Calculations on WGeC2 (No. 115) with PBEsol yield a bulk resistivity × MFP, directional mean of 8.472 10⁻¹⁶ Ω m², a product of resistivity and electron mean free path in the ab plane of 7.604 10⁻¹⁶ Ω m², a product of resistivity and electron mean free path along the c direction of 10.98 10⁻¹⁶ Ω m², an isotropic Poisson ratio (VRH) of 0.323, a longitudinal sound velocity v_l (polycrystalline) of 5.581 km/s and a S-wave velocity of the polycrystalline material of 2.853 km/s.

Measurements on GaAs0.5P0.5 (alloy, F-43m) find a smallest direct gap of 2.04 eV (polycrystal, 1e+17 carriers per cm³, 300 K, electroreflectance). Calculations on CuAu-ordered GaAs0.5P0.5 (No. 115) with WC yield a computed E_g^dir of 0.989 eV.

Calculations on α′-InAg3 (P = 5 GPa) with LDA yield a ⟨v_F⟩ of 12.83 10⁵ m/s.

When unstrained InP (F-43m) is measured, the volume is 25.27 Å³/atom (diffraction). With RPBE, we obtain for zinc-blende InP ((001) biaxial strain, ε = +0.75%) a volume per atom of 27 Å3/atom.

Calculations on rock-salt MgS with PET-OMAD-S (machine-learned potential) yield a Hill shear modulus of 54.17 GPa, a polycrystalline Young's modulus (Hill) of 129.7 GPa, an elastic modulus C11 of 144.8 GPa, an elastic modulus C12 of 34.61 GPa, an elastic modulus C44 of 53.58 GPa and an isotropic Poisson ratio (VRH) of 0.197.

Calculations on 3C-SiC (F-43m) (+4.5% uniaxial strain along [111]) with r²SCAN yield an energy difference ΔE with respect to the unstrained lattice of 34.19 meV/atom and a uniaxial stress σ (positive in tension) of 22.71 GPa.

With PBEsol, we obtain for rhombohedral NaN3 a direction-averaged hole mass m_h (harmonic mean) of 2.232 mₑ, an elastic modulus C11 of 34.92 GPa, an elastic modulus C12 of 12.72 GPa, an elastic modulus C13 of 20.43 GPa and an elastic modulus C33 of 95.09 GPa.

With PET-OMAD-S (machine-learned potential), we obtain for B2AlN3 (No. 156) an elastic modulus C44 of 156.8 GPa, an isotropic Poisson ratio (VRH) of 0.220, an empirical Vickers hardness estimate of 29.37 GPa, a longitudinal sound velocity v_l (polycrystalline) of 12.63 km/s, a S-wave velocity of the polycrystalline material of 7.566 km/s and a Debye temperature from elastic constants of 1280 K.

Calculations on Al2Ta3TiC2 (No. 156) with r²SCAN yield an E_f of -0.7 eV/atom.

With LDA, we obtain for AlIn2As3 (No. 119) a volume per atom of 25 Å3/atom.

Calculations on TiPd (No. 123) with PBEsol yield a bulk elastic modulus of 176 GPa.

Calculations on tetragonal InTlSe2 with PET-OMAD-S (machine-learned potential) yield a lowest zone-center optical phonon frequency (negative if imaginary) of 17.67 cm⁻¹.

With LDA, we obtain for CdNi3P (No. 221) a computed bandgap of 0.0 eV.

Calculations on L12 ScAl3 (Pm-3m) (-1.5% biaxial strain in the (110) plane) with PBEsol yield an electron-phonon coupling constant λ of 0.187 and an electron mean free path λ (300 K) of 23.27 nm.

With optB88-vdW, we obtain for HgCsF3 (No. 221) (fixed CsCdF3 cell) (remark: doubtful) a direction-averaged hole mass m_h (harmonic mean) of 0.799 mₑ.

Experimentally, HfN (Fm-3m) has a volume of 11.53 Å³/atom (diffraction). Calculations on rock-salt HfN with r²SCAN yield a volume per atom of 12 Å3/atom.

Calculations on ordered Sn0.25Si0.75 (No. 156) with WC yield a volume per atom of 23 Å3/atom.

Calculations on Al2InN3 (No. 156) with PBEsol yield a lowest zone-center optical phonon frequency (negative if imaginary) of 105.2 cm⁻¹, an isotropic average of the lattice thermal conductivity tensor at room temperature of 79.48 W m⁻¹ K⁻¹, a lattice thermal conductivity κ_⊥ (normal to c) at room temperature of 98.77 W m⁻¹ K⁻¹, a c-axis lattice thermal conductivity at room temperature of 40.89 W m⁻¹ K⁻¹ and an average lattice thermal conductivity of the isotopically pure crystal at room temperature of 79.94 W m⁻¹ K⁻¹.

With PBEsol, we obtain for YNi2B2C (I4/mmm) a volume per atom of 11 Å3/atom.

With PBEsol, we obtain for NbWC2 (No. 187) (fixed TaNbC2 cell) a bulk resistivity at room temperature of 30 micro-ohm cm.

Experimentally, KBr (Fm-3m) has a volume of 35.94 Å³/atom (diffraction). Calculations on rock-salt KBr (Fm-3m) with r²SCAN yield a volume per atom of 36 Å3/atom.

With PBEsol, we obtain for SnAuLu (No. 186) a product of resistivity and electron mean free path along the c direction of 123.9 10⁻¹⁶ Ω m².

Calculations on ordered Si0.5Ge0.5 (No. 166) with GFN1-xTB (tight binding) yield a volume per atom of 23 Å3/atom.

With HSE06@PBE, we obtain for T2-Al2MgC2 (No. 164) (P = 2 GPa) a computed bandgap of 2.5 eV.